{"compound": "RuCu", "space_group": "P3m1", "method": "MACE-MPA-0 (machine-learned potential)", "lowest optical phonon at the zone centre (negative if imaginary) [cm⁻¹]": 44.97}
{"compound": "Mo3WSi8 (molybdenum tungsten silicide)", "space_group": "Immm", "system": "+0.5% (010) biaxial strain", "method": "r2SCAN", "volume [Å³ per atom]": 13.5}
{"compound": "IrO2 (iridium oxide)", "space_group": "P4_2/mnm", "method": "r2SCAN+SOC", "volume [Å³ per atom]": 10.7, "measured": "volume = 10.68 Å³/atom (diffraction)"}
{"compound": "LaTaO4 (lanthanum tantalum oxide)", "space_group": "P2_1", "method": "PBEsol", "bulk modulus [GPa]": 163}
{"compound": "graphite (C)", "space_group": "P6_3/mmc", "system": "+3% (0001) biaxial strain", "method": "r2SCAN+rVV10", "volume [Å³ per atom]": 9.3, "measured": "unstrained C (P63/mmc): volume = 8.82 Å³/atom (diffraction)"}
{"compound": "SnF2 (tin fluoride)", "space_group": "P4_12_12", "system": "uniaxial strain ε = -1.6% along [100]", "method": "LDA", "remark": "doubtful: it includes the strain energy of another functional's geometry", "energy relative to the unstrained cell [meV/atom]": -1.169}
{"compound": "Ta2TiC3 (tantalum titanium carbide)", "space_group": "Immm", "method": "LAK", "density of states within about 0.2 eV of the Fermi level [states/eV per atom]": 0.284}
{"compound": "Ta-Zn-Sn compound Ta2ZnSn", "space_group": "Pmmm", "method": "PET-OMat-S (machine-learned potential)", "remark": "without LO-TO splitting", "highest zone-center phonon frequency [cm⁻¹]": 196}
{"compound": "Mg4TiSiO8", "space_group": "P3m1", "method": "PBEsol", "remark": "without LO-TO splitting", "highest zone-center phonon frequency [cm⁻¹]": 914}
{"compound": "Cd3ZnSe4 (cadmium zinc selenide)", "space_group": "Pm", "system": "uniaxial strain ε = +1.6% along [100]", "method": "r2SCAN", "mean electron effective mass [electron masses]": 0.10}
{"compound": "NaLiAg2Se2", "space_group": "P4mm", "method": "LDA", "remark": "doubtful: the gap is so narrow that the bands may be crossed or inverted", "theoretical band gap [eV]": 0.03}
{"compound": "CoPt2NiGe4 (cobalt platinum nickel germanide)", "space_group": "Pm", "method": "r2SCAN", "volume [Å³ per atom]": 14.7}
{"compound": "SnGeS2", "space_group": "Pmc2_1", "method": "rev-vdW-DF2", "theoretical band gap [eV]": 0.92}
{"compound": "TaSiC2", "space_group": "P3m1", "method": "PET-OMAD-S (machine-learned potential)", "formation energy [eV per atom]": 0.00}
{"compound": "GeSSe", "space_group": "P3m1", "system": "at the lattice parameters of SnSSe", "method": "PBE+D3(BJ)", "mean distance to the nearest neighbour [Å]": 2.571, "mean distance from the Ge site to its 6 nearest neighbours [Å]": 2.575}
{"compound": "T′-La2CuO4", "space_group": "I4/mmm", "method": "PBEsol", "density [g/cm³]": 6.867, "mean distance to the nearest neighbour [Å]": 2.194, "lattice constant a [Å]": 3.962, "lattice constant c [Å]": 12.49, "mean distance from the La site to its 8 nearest neighbours [Å]": 2.533, "measured": "a = 3.81, c = 13.18 Å (tetragonal); La2CuO4 (Cmce): density = 7.03 g/cm³ (single crystal, annealed in N2)"}